{"formula": "Pb5SSe2Te2", "sg": "R3m, rhombohedral", "case": "(11-20) slab, 6.6 Å thick layer", "xc": "PBE0", "calculated smallest direct gap [eV]": 1.692}
{"formula": "InBAsBi", "sg": "R3m", "case": "(11-20) surface, 4.1 Å film", "xc": "PBE", "calculated smallest direct gap [eV]": 1.012}
{"formula": "ClHNa2", "case": "(11-20) film, t_film ≈ 7 Å, surface ∥ parent {110}_cubic, outermost Cl → I", "xc": "PBE", "calculated smallest direct gap [eV]": 3.442}
{"formula": "AgBr4Sb", "sg": "P2/m, monoclinic", "xc": "PBE0@PBE", "calculated smallest direct gap [eV]": 3.406}
{"formula": "Cu2O", "sg": "Pn-3m", "xc": "HSE03", "calculated smallest direct gap [eV]": 1.839, "lab value": "band gap 2.17 eV (300 K, direct)"}
{"formula": "wurtzite cadmium selenide", "sg": "P6_3mc, hexagonal", "case": "(11-20) slab, 4.3 Å thick layer", "xc": "PBE", "calculated smallest direct gap [eV]": 2.166, "lab value": "bulk CdSe (P63mc): band gap 1.8 eV (0 K)"}
{"formula": "lithium aluminum disulfide", "sg": "R3m, rhombohedral", "xc": "HSE06", "calculated smallest direct gap [eV]": 2.654}
{"formula": "silica", "sg": "Cc, monoclinic", "case": "(010) slab, 8.8 Å thick layer", "xc": "PBE0@PBE", "calculated smallest direct gap [eV]": 4.342, "lab value": "bulk SiO2 (P42/mnm): optical gap 8.75 eV (single crystal, 290 K, optical absorption threshold)"}